Calculated properties

formula	space group	case	functional	remark	result	measured
ScNiC2	Amm2	-	SevenNet-l3i5 (machine-learned potential)	-	energy of formation -0.37 eV per atom	-
SrV2O6	No. 12	-	HSE06	-	calculated band gap 3.99 eV	-
Sc2InY2N5	No. 12	-	r²SCAN	-	volume 13.0 Å³ per atom	-
CdHg3SeS2Te	No. 8	-	PET-MAD-S 1.6 (machine-learned potential)	-	energy of formation -0.34 eV per atom	-
ordered Cd0.75Zn0.25Se	No. 160	under 3 GPa	r²SCAN	-	volume 25.9 Å³ per atom	-
TaRuCoZn	F-43m	-	OFR2	-	energy of formation -0.30 eV per atom	-
Ni2AuGa	No. 123	-	PBEsol	-	elastic constant C13 166.3 GPa; elastic constant C33 250.9 GPa; elastic constant C44 110.8 GPa; Poisson's ratio (Hill average) 0.324; longitudinal speed of sound in a polycrystal 4.841 km/s; transverse speed of sound in a polycrystal 2.470 km/s	-
TaSe2H	No. 160	lattice parameters set to TaS2H values	SOGGA11-X	-	calculated smallest direct gap 4.213 eV	-
WB	No. 141	lattice parameters set to VB values	PBEsol	-	resistivity at 300 K 8.2 μΩ cm	unstrained WB (β, orthorhombic Bf CrB-type, Cmcm): resistivity 25 μΩ cm
BaAu5	P6/mmm	-	PBEsol	-	volume 21.4 Å³ per atom	volume 21.23 Å³/atom (diffraction)
VSiC2	No. 31	-	MACE-MPA-0 (machine-learned potential)	-	volume 11.0 Å³ per atom	-
NbReMo2Se8	No. 25	(010) in-plane biaxial strain of +3%	rev-vdW-DF2	-	density of states within about 0.4 eV of the Fermi level 0.440 states/eV per atom	-
Hf2PSe2	No. 166	-	BEEF-vdW	-	lowest optical phonon at the zone centre (negative if imaginary) 72.06 cm⁻¹	-
B2 TiRu	No. 221	-3% uniaxial deformation along [111]	LDA	without LO-TO splitting	top optical phonon 258 cm⁻¹	-
TiNbSi	I4mm	-	r²SCAN	-	energy of formation -0.46 eV per atom	-
BaSrAuGa	No. 160	-	PET-MAD-S 1.6 (machine-learned potential)	-	volume 37.8 Å³ per atom	-
Pb3SSe2	No. 139	-	HSE06	-	volume 28.5 Å³ per atom	-
InAl4N4As	No. 160	-	r²SCAN	-	lowest optical phonon at the zone centre (negative if imaginary) 71.06 cm⁻¹	-
MgCu6In	No. 187	-	HSE06	-	calculated band gap 0.00 eV	-
Ti4CuGaN2	No. 187	-	r²SCAN	-	resistivity from phonons at 300 K (in the basal plane) 42.77 μΩ cm; resistivity from phonons at 300 K (along c) 86.39 μΩ cm; electron-phonon coupling constant λ 0.608; electrons' mean free path at 300 K 3.691 nm	-
VW2	No. 139	-	PBEsol	without LO-TO splitting	top optical phonon 308 cm⁻¹	-
MgCd3S4	C2/m	-	r²SCAN	-	energy of formation -0.97 eV per atom	-
PbHg4S3Se2	C2/m	-	r²SCAN	-	density 9.093 g/cm³; mean distance to the nearest neighbour 2.779 Å; lattice constant a 13.33 Å; lattice constant b 4.031 Å; lattice constant c 9.830 Å; β of the conventional cell 119.1 °	-
Al2InGaN4	No. 38	-	LDA	-	energy of formation -1.01 eV per atom	-